Calculated properties

At the MACE-MPA-0+D3(BJ) (machine-learned potential) level, δ-gallium(II) selenide shows a volume of 24.7 Å³/atom. When it is measured, the volume is 24.41 Å³/atom (diffraction). According to GFN1-xTB (tight binding), ordered Ge<sub>0.25</sub>Si<sub>0.75</sub> [P3m1] (+1.2% biaxial strain in the (0001) plane) has a volume of 22.9 Å³/atom. According to PBEsol, ordered CdSe<sub>0.8</sub>Te<sub>0.2</sub> [C2/m] has a volume of 23.1 Å³/atom. At the PBE level, K2PtC2 [P-3m1] (+2% biaxial strain in the (0001) plane) shows a volume of 25.3 Å³/atom. At the GFN1-xTB (tight binding) level, ordered In<sub>0.4</sub>Ga<sub>0.6</sub>P [C2] shows a volume of 23.6 Å³/atom. At the PBE level, zinc-blende ZnTe (-4.5% uniaxial strain along [110]) shows a volume of 28.8 Å³/atom. Experiment gives unstrained ZnTe (F-43m) a volume of 28.08 Å³/atom (diffraction). At the PBEsol level, Ba2SnTiO6 [P4/mmm] (at 6 GPa) shows a volume of 12.8 Å³/atom. According to PET-OMat-S (machine-learned potential), Pb<sub>2</sub>CaSb<sub>2</sub> [I4/mmm] (at 4 GPa) has a volume of 30.4 Å³/atom.